- beta-AgI (P63mc): GFN1-xTB (tight binding) atomic volume 36.0 Å³/atom [measured: volume 34.03 Å³/atom (diffraction)]
- PtS (P42/mmc), -1% biaxial strain in the (001) plane: AM05 atomic volume 18.2 Å³/atom [measured: unstrained PtS (P42/mmc): volume 18.36 Å³/atom (diffraction)]
- Mg4Ag3Au (Im-3m): PBEsol atomic volume 17.5 Å³/atom
- shandite-type Ni3Sn2S2 (R-3m), +2.4% uniaxial strain along [0001]: MACE-MPA-0 (machine-learned potential) atomic volume 16.6 Å³/atom [measured: unstrained Ni3Sn2S2 (R-3m): volume 16.19 Å³/atom (diffraction)]